- NiVSi (space group F-43m, #216): PBEsol (remark: without LO-TO splitting) highest phonon wavenumber at q = 0 (without LO–TO splitting) 338 1/cm
- CdS (space group P6₃mc, #186), with the lattice vectors of CdSe: PBEsol (remark: without LO-TO splitting) highest phonon wavenumber at q = 0 (without LO–TO splitting) 245 1/cm; vs observed: CdS (F-43m): highest zone-centre phonon 246 cm⁻¹ (film, 4.1 nm, 100 K, in situ resonant Raman)
- SnHf₃ (space group Fm-3m, #225): PBEsol (remark: without LO-TO splitting) highest phonon wavenumber at q = 0 (without LO–TO splitting) 161 1/cm
- beta-Mg₂Si: MS2 (remark: without LO-TO splitting) highest phonon wavenumber at q = 0 (without LO–TO splitting) 285 1/cm; vs observed: highest zone-centre phonon 266.9 cm⁻¹ (300 K, infrared-active TO mode)
- TiSiO₄ (space group P-42₁m, #113): PBE (remark: without LO-TO splitting) highest phonon wavenumber at q = 0 (without LO–TO splitting) 834 1/cm
- FeCu (space group R-3m, #166): EAM (force field) (remark: without LO-TO splitting) highest phonon wavenumber at q = 0 (without LO–TO splitting) 267 1/cm
- w-BN: SevenNet-0 (machine-learned potential) (remark: without LO-TO splitting) highest phonon wavenumber at q = 0 (without LO–TO splitting) 1375 1/cm; vs observed: BN (hexagonal, AA' stacking, P63/mmc): highest zone-centre phonon 1367 cm⁻¹ (infrared spectroscopy)
- PtTaSi₂ (space group Pmn2₁, #31): PET-OMAD-S (machine-learned potential) (remark: without LO-TO splitting) highest phonon wavenumber at q = 0 (without LO–TO splitting) 400 1/cm
- NaH (space group Fm-3m, #225), under biaxial strain of +1% in the (001) plane: PBE (remark: without LO-TO splitting) highest phonon wavenumber at q = 0 (without LO–TO splitting) 517 1/cm; vs observed: unstrained NaH (Fm-3m): highest zone-centre phonon 500.3 cm⁻¹ (powder, zone-centre TO phonon)
- wurtzite GaAs, under biaxial strain of +1.2% in the (0001) plane: PBE+D3(BJ) (remark: without LO-TO splitting) highest phonon wavenumber at q = 0 (without LO–TO splitting) 264 1/cm; vs observed: GaAs (P63mc): highest zone-centre phonon 267 cm⁻¹ (nanostructure, Raman scattering at room temperature)
- MgZnO2 (space group P-6m2), -1.5% biaxial strain in the (10-10) plane, other dimensions held: PBEsol (remark: without LO-TO splitting) highest phonon wavenumber at q = 0 (without LO–TO splitting) 532 1/cm
- CoCrO₃ (space group R3c, #161): PET-OMat-S (machine-learned potential) (remark: not the ground state; without LO-TO splitting) highest phonon wavenumber at q = 0 (without LO–TO splitting) 624 1/cm
- HgCd₂S₃ (space group Imm2, #44), under biaxial strain of -2.25% in the (001) plane: PBE (remark: without LO-TO splitting) highest phonon wavenumber at q = 0 (without LO–TO splitting) 287 1/cm
- Ta₂LiKO₆ (space group R3, #146): SevenNet-l3i5 (machine-learned potential) (remark: without LO-TO splitting) highest phonon wavenumber at q = 0 (without LO–TO splitting) 921 1/cm
- NbBiCa₂O₆ (space group Amm2, #38): SevenNet-0 (machine-learned potential) (remark: without LO-TO splitting) highest phonon wavenumber at q = 0 (without LO–TO splitting) 811 1/cm
- LuScGaAlO6 (space group Cm): MACE-MPA-0 (machine-learned potential) (remark: without LO-TO splitting) highest phonon wavenumber at q = 0 (without LO–TO splitting) 724 1/cm
- AuPd₂AgGe₂ (space group P3m1, #156): MACE-MPA-0 (machine-learned potential) (remark: without LO-TO splitting) highest phonon wavenumber at q = 0 (without LO–TO splitting) 165 1/cm
- Al₅GaN₆ (space group R3, #146), with the lattice vectors of InAl₅N₆: PBEsol (remark: without LO-TO splitting) highest phonon wavenumber at q = 0 (without LO–TO splitting) 668 1/cm
- AlIn₂As₂Sb (space group Imm2, #44): CHGNet 0.3.0 (machine-learned potential) (remark: without LO-TO splitting) highest phonon wavenumber at q = 0 (without LO–TO splitting) 264 1/cm
- Zn₂Hg₃BeSe₆ (space group Cm, #8): PET-MAD-S 1.6+D3(BJ) (machine-learned potential) (remark: without LO-TO splitting) highest phonon wavenumber at q = 0 (without LO–TO splitting) 478 1/cm
- In₂AsSb (space group P-4m2, #115), at 3 GPa: RPBE (remark: without LO-TO splitting) highest phonon wavenumber at q = 0 (without LO–TO splitting) 207 1/cm
- CrKAs₂O₇ (space group C2, #5): SevenNet-0 (machine-learned potential) (remark: without LO-TO splitting) highest phonon wavenumber at q = 0 (without LO–TO splitting) 802 1/cm
- AlGa2N3 (space group Imm2), +1.5% biaxial strain in the (001) plane, other dimensions held: PET-OMat-S (machine-learned potential) (remark: without LO-TO splitting) highest phonon wavenumber at q = 0 (without LO–TO splitting) 657 1/cm
- Ga2TeSe (space group P-6m2), +1.6% uniaxial strain along [1-100]: PBE+D3(BJ) (remark: without LO-TO splitting) highest phonon wavenumber at q = 0 (without LO–TO splitting) 291 1/cm